{"compound": "Ga4GeSb2Te", "space_group": "I-42m", "system": "temperature: 300", "method": "Boltzmann equation in the hybrid HSE06", "mean lattice thermal conductivity at 300 K by the Boltzmann equation in HSE06 [W/(m K)]": 13.02, "lattice thermal conductivity in its worst direction at 300 K by the Boltzmann equation in HSE06 [W/(m K)]": 12.07, "ratio of the best direction's lattice thermal conductivity to the worst's at 300 K by the Boltzmann equation in HSE06": 1.12, "mean width of the phonons, as a share of their frequency, at 300 K by the Boltzmann equation in HSE06 [%]": 0.73, "share of the lattice thermal conductivity that is tunnelling between modes at 300 K by the Boltzmann equation in HSE06 [%]": 0.69}
{"compound": "chalcopyrite AgGaSe2", "space_group": "I-42d", "system": "temperature: 300", "method": "Boltzmann equation in the hybrid HSE06", "mean lattice thermal conductivity at 300 K by the Boltzmann equation in HSE06 [W/(m K)]": 1.21, "lattice thermal conductivity in its worst direction at 300 K by the Boltzmann equation in HSE06 [W/(m K)]": 1.15, "ratio of the best direction's lattice thermal conductivity to the worst's at 300 K by the Boltzmann equation in HSE06": 1.09, "mean width of the phonons, as a share of their frequency, at 300 K by the Boltzmann equation in HSE06 [%]": 3.97, "share of the lattice thermal conductivity that is tunnelling between modes at 300 K by the Boltzmann equation in HSE06 [%]": 9.21, "measured": "thermal conductivity = 0.011 W/(cm K) (chalcopyrite, single crystal)"}
{"compound": "Si8Te7Se", "space_group": "R3m, rhombohedral", "system": "temperature: 300", "method": "Boltzmann equation in the hybrid HSE06", "remark": "k-mesh untested", "mean lattice thermal conductivity at 300 K by the Boltzmann equation in HSE06 [W/(m K)]": 3.78, "lattice thermal conductivity in its worst direction at 300 K by the Boltzmann equation in HSE06 [W/(m K)]": 2.52, "ratio of the best direction's lattice thermal conductivity to the worst's at 300 K by the Boltzmann equation in HSE06": 1.75}
{"compound": "Cu3AsSe2S2", "space_group": "Pmn21, orthorhombic", "system": "temperature: 300", "method": "Boltzmann equation in the hybrid HSE06", "mean lattice thermal conductivity at 300 K by the Boltzmann equation in HSE06 [W/(m K)]": 2.31, "lattice thermal conductivity in its worst direction at 300 K by the Boltzmann equation in HSE06 [W/(m K)]": 2.02, "ratio of the best direction's lattice thermal conductivity to the worst's at 300 K by the Boltzmann equation in HSE06": 1.27, "mean width of the phonons, as a share of their frequency, at 300 K by the Boltzmann equation in HSE06 [%]": 4.14, "share of the lattice thermal conductivity that is tunnelling between modes at 300 K by the Boltzmann equation in HSE06 [%]": 5.89}
{"compound": "silver chromium oxide AgCrO4", "space_group": "P-1, triclinic", "system": "temperature: 300", "method": "Boltzmann equation in the hybrid HSE06", "remark": "without scattering by spins", "mean lattice thermal conductivity at 300 K by the Boltzmann equation in HSE06 [W/(m K)]": 1.23, "lattice thermal conductivity in its worst direction at 300 K by the Boltzmann equation in HSE06 [W/(m K)]": 0.39, "ratio of the best direction's lattice thermal conductivity to the worst's at 300 K by the Boltzmann equation in HSE06": 4.69}
{"compound": "Ga2Al2Sb2O9", "space_group": "Pbam", "system": "temperature: 300", "method": "Boltzmann equation in the hybrid HSE06", "mean lattice thermal conductivity at 300 K by the Boltzmann equation in HSE06 [W/(m K)]": 4.87, "lattice thermal conductivity in its worst direction at 300 K by the Boltzmann equation in HSE06 [W/(m K)]": 3.80, "ratio of the best direction's lattice thermal conductivity to the worst's at 300 K by the Boltzmann equation in HSE06": 1.68, "mean width of the phonons, as a share of their frequency, at 300 K by the Boltzmann equation in HSE06 [%]": 2.87, "share of the lattice thermal conductivity that is tunnelling between modes at 300 K by the Boltzmann equation in HSE06 [%]": 9.18}
{"compound": "ceria (CeO2)", "space_group": "Fm-3m", "system": "temperature: 300", "method": "Boltzmann equation in the hybrid HSE06", "mean lattice thermal conductivity at 300 K by the Boltzmann equation in HSE06 [W/(m K)]": 13.36, "lattice thermal conductivity in its worst direction at 300 K by the Boltzmann equation in HSE06 [W/(m K)]": 13.36, "ratio of the best direction's lattice thermal conductivity to the worst's at 300 K by the Boltzmann equation in HSE06": 1.00, "mean width of the phonons, as a share of their frequency, at 300 K by the Boltzmann equation in HSE06 [%]": 2.40, "share of the lattice thermal conductivity that is tunnelling between modes at 300 K by the Boltzmann equation in HSE06 [%]": 4.19, "measured": "thermal conductivity = 12 W/(m K) (ceramic, 300 K)"}
{"compound": "Zn5Te4S", "space_group": "Imm2", "system": "temperature: 300", "method": "Boltzmann equation in the hybrid HSE06", "mean lattice thermal conductivity at 300 K by the Boltzmann equation in HSE06 [W/(m K)]": 7.86, "lattice thermal conductivity in its worst direction at 300 K by the Boltzmann equation in HSE06 [W/(m K)]": 7.08, "ratio of the best direction's lattice thermal conductivity to the worst's at 300 K by the Boltzmann equation in HSE06": 1.21, "mean width of the phonons, as a share of their frequency, at 300 K by the Boltzmann equation in HSE06 [%]": 1.47, "share of the lattice thermal conductivity that is tunnelling between modes at 300 K by the Boltzmann equation in HSE06 [%]": 1.52}
{"compound": "calcium tungsten oxide CaWO4", "space_group": "I41/a, tetragonal", "system": "temperature: 300", "method": "Boltzmann equation in the hybrid HSE06", "mean lattice thermal conductivity at 300 K by the Boltzmann equation in HSE06 [W/(m K)]": 2.37, "lattice thermal conductivity in its worst direction at 300 K by the Boltzmann equation in HSE06 [W/(m K)]": 2.30, "ratio of the best direction's lattice thermal conductivity to the worst's at 300 K by the Boltzmann equation in HSE06": 1.05, "mean width of the phonons, as a share of their frequency, at 300 K by the Boltzmann equation in HSE06 [%]": 3.17, "share of the lattice thermal conductivity that is tunnelling between modes at 300 K by the Boltzmann equation in HSE06 [%]": 14.65, "measured": "thermal conductivity = 4.6 W/(m K) (single crystal)"}
{"compound": "Ca2Ge3O8", "space_group": "C2/m, monoclinic", "system": "temperature: 300", "method": "Boltzmann equation in the hybrid HSE06", "mean lattice thermal conductivity at 300 K by the Boltzmann equation in HSE06 [W/(m K)]": 7.52, "lattice thermal conductivity in its worst direction at 300 K by the Boltzmann equation in HSE06 [W/(m K)]": 6.19, "ratio of the best direction's lattice thermal conductivity to the worst's at 300 K by the Boltzmann equation in HSE06": 1.59, "mean width of the phonons, as a share of their frequency, at 300 K by the Boltzmann equation in HSE06 [%]": 2.52, "share of the lattice thermal conductivity that is tunnelling between modes at 300 K by the Boltzmann equation in HSE06 [%]": 6.51}
{"compound": "molybdenum oxide Mo2O3", "space_group": "R-3c, rhombohedral", "system": "temperature: 300", "method": "Boltzmann equation in the hybrid HSE06", "remark": "without scattering by electrons", "mean lattice thermal conductivity at 300 K by the Boltzmann equation in HSE06 [W/(m K)]": 48.31, "lattice thermal conductivity in its worst direction at 300 K by the Boltzmann equation in HSE06 [W/(m K)]": 42.82, "ratio of the best direction's lattice thermal conductivity to the worst's at 300 K by the Boltzmann equation in HSE06": 1.38}
{"compound": "AgCuHgSiS4", "space_group": "I-4", "system": "temperature: 300", "method": "Boltzmann equation in the hybrid HSE06", "mean lattice thermal conductivity at 300 K by the Boltzmann equation in HSE06 [W/(m K)]": 1.12, "lattice thermal conductivity in its worst direction at 300 K by the Boltzmann equation in HSE06 [W/(m K)]": 0.82, "ratio of the best direction's lattice thermal conductivity to the worst's at 300 K by the Boltzmann equation in HSE06": 1.54, "mean width of the phonons, as a share of their frequency, at 300 K by the Boltzmann equation in HSE06 [%]": 5.16, "share of the lattice thermal conductivity that is tunnelling between modes at 300 K by the Boltzmann equation in HSE06 [%]": 11.88}
{"compound": "lutetium indium oxide LuInO3", "space_group": "P63cm, hexagonal", "system": "temperature: 300", "method": "Boltzmann equation in the hybrid HSE06", "mean lattice thermal conductivity at 300 K by the Boltzmann equation in HSE06 [W/(m K)]": 8.80, "lattice thermal conductivity in its worst direction at 300 K by the Boltzmann equation in HSE06 [W/(m K)]": 8.39, "ratio of the best direction's lattice thermal conductivity to the worst's at 300 K by the Boltzmann equation in HSE06": 1.15, "mean width of the phonons, as a share of their frequency, at 300 K by the Boltzmann equation in HSE06 [%]": 2.25, "share of the lattice thermal conductivity that is tunnelling between modes at 300 K by the Boltzmann equation in HSE06 [%]": 5.51}
{"compound": "BaCu(AsO4)F", "space_group": "P212121", "system": "temperature: 300", "method": "Boltzmann equation in the hybrid HSE06", "remark": "without scattering by spins", "mean lattice thermal conductivity at 300 K by the Boltzmann equation in HSE06 [W/(m K)]": 1.01, "lattice thermal conductivity in its worst direction at 300 K by the Boltzmann equation in HSE06 [W/(m K)]": 0.79, "ratio of the best direction's lattice thermal conductivity to the worst's at 300 K by the Boltzmann equation in HSE06": 1.43}
{"compound": "TlSbO4", "space_group": "P21/c", "system": "temperature: 300", "method": "Boltzmann equation in the hybrid HSE06", "mean lattice thermal conductivity at 300 K by the Boltzmann equation in HSE06 [W/(m K)]": 7.98, "lattice thermal conductivity in its worst direction at 300 K by the Boltzmann equation in HSE06 [W/(m K)]": 6.54, "ratio of the best direction's lattice thermal conductivity to the worst's at 300 K by the Boltzmann equation in HSE06": 1.54, "mean width of the phonons, as a share of their frequency, at 300 K by the Boltzmann equation in HSE06 [%]": 1.53, "share of the lattice thermal conductivity that is tunnelling between modes at 300 K by the Boltzmann equation in HSE06 [%]": 3.31}
{"compound": "SrCu2O2", "space_group": "I41/amd", "system": "temperature: 300", "method": "Boltzmann equation in the hybrid HSE06", "mean lattice thermal conductivity at 300 K by the Boltzmann equation in HSE06 [W/(m K)]": 2.29, "lattice thermal conductivity in its worst direction at 300 K by the Boltzmann equation in HSE06 [W/(m K)]": 2.21, "ratio of the best direction's lattice thermal conductivity to the worst's at 300 K by the Boltzmann equation in HSE06": 1.10, "mean width of the phonons, as a share of their frequency, at 300 K by the Boltzmann equation in HSE06 [%]": 7.62, "share of the lattice thermal conductivity that is tunnelling between modes at 300 K by the Boltzmann equation in HSE06 [%]": 15.46}
{"compound": "spinel MgRh2O4", "system": "temperature: 300", "method": "Boltzmann equation in the hybrid HSE06", "mean lattice thermal conductivity at 300 K by the Boltzmann equation in HSE06 [W/(m K)]": 71.54, "lattice thermal conductivity in its worst direction at 300 K by the Boltzmann equation in HSE06 [W/(m K)]": 71.54, "ratio of the best direction's lattice thermal conductivity to the worst's at 300 K by the Boltzmann equation in HSE06": 1.00, "mean width of the phonons, as a share of their frequency, at 300 K by the Boltzmann equation in HSE06 [%]": 0.47}
{"compound": "delafossite AgScO2", "space_group": "R-3m", "system": "temperature: 300", "method": "Boltzmann equation in the hybrid HSE06", "mean lattice thermal conductivity at 300 K by the Boltzmann equation in HSE06 [W/(m K)]": 25.24, "lattice thermal conductivity in its worst direction at 300 K by the Boltzmann equation in HSE06 [W/(m K)]": 21.43, "ratio of the best direction's lattice thermal conductivity to the worst's at 300 K by the Boltzmann equation in HSE06": 1.53, "mean width of the phonons, as a share of their frequency, at 300 K by the Boltzmann equation in HSE06 [%]": 2.00, "share of the lattice thermal conductivity that is tunnelling between modes at 300 K by the Boltzmann equation in HSE06 [%]": 0.77}
{"compound": "magnesium gallium sulfide Mg2Ga2S5", "space_group": "P-3m1, trigonal", "system": "temperature: 300", "method": "Boltzmann equation in the hybrid HSE06+D3", "mean lattice thermal conductivity at 300 K by the Boltzmann equation in HSE06 [W/(m K)]": 11.54, "lattice thermal conductivity in its worst direction at 300 K by the Boltzmann equation in HSE06 [W/(m K)]": 2.18, "ratio of the best direction's lattice thermal conductivity to the worst's at 300 K by the Boltzmann equation in HSE06": 7.43, "mean width of the phonons, as a share of their frequency, at 300 K by the Boltzmann equation in HSE06 [%]": 1.26, "share of the lattice thermal conductivity that is tunnelling between modes at 300 K by the Boltzmann equation in HSE06 [%]": 1.66}
{"compound": "ZnCN2", "space_group": "I-42d, tetragonal", "system": "temperature: 300", "method": "Boltzmann equation in the hybrid HSE06", "mean lattice thermal conductivity at 300 K by the Boltzmann equation in HSE06 [W/(m K)]": 7.58, "lattice thermal conductivity in its worst direction at 300 K by the Boltzmann equation in HSE06 [W/(m K)]": 7.37, "ratio of the best direction's lattice thermal conductivity to the worst's at 300 K by the Boltzmann equation in HSE06": 1.09, "mean width of the phonons, as a share of their frequency, at 300 K by the Boltzmann equation in HSE06 [%]": 1.94, "share of the lattice thermal conductivity that is tunnelling between modes at 300 K by the Boltzmann equation in HSE06 [%]": 4.03}
{"compound": "zinc hafnium nitride ZnHfN2", "space_group": "P3m1, trigonal", "system": "temperature: 300", "method": "Boltzmann equation in the hybrid HSE06", "mean lattice thermal conductivity at 300 K by the Boltzmann equation in HSE06 [W/(m K)]": 10.10, "lattice thermal conductivity in its worst direction at 300 K by the Boltzmann equation in HSE06 [W/(m K)]": 9.11, "ratio of the best direction's lattice thermal conductivity to the worst's at 300 K by the Boltzmann equation in HSE06": 1.16, "mean width of the phonons, as a share of their frequency, at 300 K by the Boltzmann equation in HSE06 [%]": 2.91, "share of the lattice thermal conductivity that is tunnelling between modes at 300 K by the Boltzmann equation in HSE06 [%]": 2.04}
{"compound": "Zn2Pd3O8", "space_group": "C2/m", "system": "temperature: 300", "method": "Boltzmann equation in the hybrid HSE06", "mean lattice thermal conductivity at 300 K by the Boltzmann equation in HSE06 [W/(m K)]": 12.15, "lattice thermal conductivity in its worst direction at 300 K by the Boltzmann equation in HSE06 [W/(m K)]": 6.20, "ratio of the best direction's lattice thermal conductivity to the worst's at 300 K by the Boltzmann equation in HSE06": 2.63, "mean width of the phonons, as a share of their frequency, at 300 K by the Boltzmann equation in HSE06 [%]": 1.78, "share of the lattice thermal conductivity that is tunnelling between modes at 300 K by the Boltzmann equation in HSE06 [%]": 2.70}
{"compound": "MgBeGe2As4", "space_group": "I-4, tetragonal", "system": "temperature: 300", "method": "Boltzmann equation in the hybrid HSE06", "mean lattice thermal conductivity at 300 K by the Boltzmann equation in HSE06 [W/(m K)]": 25.58, "lattice thermal conductivity in its worst direction at 300 K by the Boltzmann equation in HSE06 [W/(m K)]": 24.95, "ratio of the best direction's lattice thermal conductivity to the worst's at 300 K by the Boltzmann equation in HSE06": 1.04, "mean width of the phonons, as a share of their frequency, at 300 K by the Boltzmann equation in HSE06 [%]": 0.52, "share of the lattice thermal conductivity that is tunnelling between modes at 300 K by the Boltzmann equation in HSE06 [%]": 0.21}
{"compound": "SrGe2O5", "space_group": "Cmce", "system": "temperature: 300", "method": "Boltzmann equation in the hybrid HSE06", "mean lattice thermal conductivity at 300 K by the Boltzmann equation in HSE06 [W/(m K)]": 2.23, "lattice thermal conductivity in its worst direction at 300 K by the Boltzmann equation in HSE06 [W/(m K)]": 1.26, "ratio of the best direction's lattice thermal conductivity to the worst's at 300 K by the Boltzmann equation in HSE06": 2.79, "mean width of the phonons, as a share of their frequency, at 300 K by the Boltzmann equation in HSE06 [%]": 3.99, "share of the lattice thermal conductivity that is tunnelling between modes at 300 K by the Boltzmann equation in HSE06 [%]": 22.44}
{"compound": "CrNbO4", "space_group": "C2/m", "system": "temperature: 300", "method": "Boltzmann equation in the hybrid HSE06", "remark": "without scattering by spins", "mean lattice thermal conductivity at 300 K by the Boltzmann equation in HSE06 [W/(m K)]": 16.07, "lattice thermal conductivity in its worst direction at 300 K by the Boltzmann equation in HSE06 [W/(m K)]": 13.03, "ratio of the best direction's lattice thermal conductivity to the worst's at 300 K by the Boltzmann equation in HSE06": 1.63}
{"compound": "Pb3GeO8", "space_group": "Immm", "system": "temperature: 300", "method": "Boltzmann equation in the hybrid HSE06", "mean lattice thermal conductivity at 300 K by the Boltzmann equation in HSE06 [W/(m K)]": 8.05, "lattice thermal conductivity in its worst direction at 300 K by the Boltzmann equation in HSE06 [W/(m K)]": 6.54, "ratio of the best direction's lattice thermal conductivity to the worst's at 300 K by the Boltzmann equation in HSE06": 1.54, "mean width of the phonons, as a share of their frequency, at 300 K by the Boltzmann equation in HSE06 [%]": 2.62, "share of the lattice thermal conductivity that is tunnelling between modes at 300 K by the Boltzmann equation in HSE06 [%]": 5.24}
{"compound": "tin sulfide SnS", "space_group": "Pnma, orthorhombic", "system": "temperature: 300", "method": "Boltzmann equation in the hybrid HSE06+D3", "mean lattice thermal conductivity at 300 K by the Boltzmann equation in HSE06 [W/(m K)]": 2.79, "lattice thermal conductivity in its worst direction at 300 K by the Boltzmann equation in HSE06 [W/(m K)]": 1.94, "ratio of the best direction's lattice thermal conductivity to the worst's at 300 K by the Boltzmann equation in HSE06": 2.20, "mean width of the phonons, as a share of their frequency, at 300 K by the Boltzmann equation in HSE06 [%]": 2.22, "share of the lattice thermal conductivity that is tunnelling between modes at 300 K by the Boltzmann equation in HSE06 [%]": 4.80, "measured": "thermal conductivity = 1.23 W/(m K) (polycrystal, 295 K, less the electrons' part, laser flash)"}
{"compound": "stannite Cu2ZnSiTe4", "space_group": "I-42m, tetragonal", "system": "temperature: 300", "method": "Boltzmann equation in the hybrid HSE06", "mean lattice thermal conductivity at 300 K by the Boltzmann equation in HSE06 [W/(m K)]": 7.23, "lattice thermal conductivity in its worst direction at 300 K by the Boltzmann equation in HSE06 [W/(m K)]": 6.10, "ratio of the best direction's lattice thermal conductivity to the worst's at 300 K by the Boltzmann equation in HSE06": 1.28, "mean width of the phonons, as a share of their frequency, at 300 K by the Boltzmann equation in HSE06 [%]": 1.09}
{"compound": "double perovskite Ba2NiMoO6", "system": "temperature: 300", "method": "Boltzmann equation in the hybrid HSE06", "remark": "without scattering by spins", "mean lattice thermal conductivity at 300 K by the Boltzmann equation in HSE06 [W/(m K)]": 5.81, "lattice thermal conductivity in its worst direction at 300 K by the Boltzmann equation in HSE06 [W/(m K)]": 5.81, "ratio of the best direction's lattice thermal conductivity to the worst's at 300 K by the Boltzmann equation in HSE06": 1.00}
{"compound": "chalcopyrite CuGaTe2", "system": "temperature: 300", "method": "Boltzmann equation in the hybrid HSE06+D3", "mean lattice thermal conductivity at 300 K by the Boltzmann equation in HSE06 [W/(m K)]": 13.94, "lattice thermal conductivity in its worst direction at 300 K by the Boltzmann equation in HSE06 [W/(m K)]": 13.63, "ratio of the best direction's lattice thermal conductivity to the worst's at 300 K by the Boltzmann equation in HSE06": 1.07, "mean width of the phonons, as a share of their frequency, at 300 K by the Boltzmann equation in HSE06 [%]": 1.03, "share of the lattice thermal conductivity that is tunnelling between modes at 300 K by the Boltzmann equation in HSE06 [%]": 1.01, "measured": "thermal conductivity = 8 W/(m K) (polycrystal, 295 K, laser flash with Dulong-Petit heat capacity)"}
{"compound": "ZnIn2SnO6", "space_group": "Ibca", "system": "temperature: 300", "method": "Boltzmann equation in the hybrid HSE06", "mean lattice thermal conductivity at 300 K by the Boltzmann equation in HSE06 [W/(m K)]": 5.14, "lattice thermal conductivity in HSE06 at 300 K in the worst direction [W/(m K)]": 5.06, "ratio of the best direction's lattice thermal conductivity to the worst's at 300 K by the Boltzmann equation in HSE06": 1.04, "mean width of the phonons, as a share of their frequency, at 300 K by the Boltzmann equation in HSE06 [%]": 3.07, "share of the lattice thermal conductivity that is tunnelling between modes at 300 K by the Boltzmann equation in HSE06 [%]": 16.21}
{"compound": "NiMnSb2O6", "space_group": "C2/c, monoclinic", "system": "temperature: 300", "method": "Boltzmann equation in the hybrid HSE06", "remark": "without scattering by spins", "mean lattice thermal conductivity at 300 K by the Boltzmann equation in HSE06 [W/(m K)]": 4.14, "lattice thermal conductivity in its worst direction at 300 K by the Boltzmann equation in HSE06 [W/(m K)]": 3.35, "ratio of the best direction's lattice thermal conductivity to the worst's at 300 K by the Boltzmann equation in HSE06": 1.64}